DFT results

With DFT-HSE06, we obtain for RhSbSe (Pmn21) a calculated lowest direct bandgap of 1.26 eV.
With DFT-r2SCAN, we obtain for SrBePH (P4/nmm) a calculated lowest direct bandgap of 1.50 eV.
Calculations on Ba2SeS (R-3m) with DFT-PBE yield a calculated lowest direct bandgap of 2.26 eV.
With DFT-HSE06, we obtain for CuAlSnS4 (copper aluminum tin sulfide) (I-4) a calculated lowest direct bandgap of 2.30 eV.
Calculations on NaSbS2 (C2) with DFT-HSE06 yield a calculated lowest direct bandgap of 1.88 eV. In experiments on NaSbS2 (alloy, Fm-3m), the smallest direct gap is 2.0 eV (film, optical absorption).
Calculations on KCuF4 (P4/mbm) with DFT-r2SCAN yield a calculated lowest direct bandgap of 1.33 eV.
With DFT-HSE06, we obtain for SbBr4Cl (C2/m) a calculated lowest direct bandgap of 1.97 eV.
With DFT-HSE06, we obtain for LiCrSnO4 (Imma) a calculated lowest direct bandgap of 4.34 eV.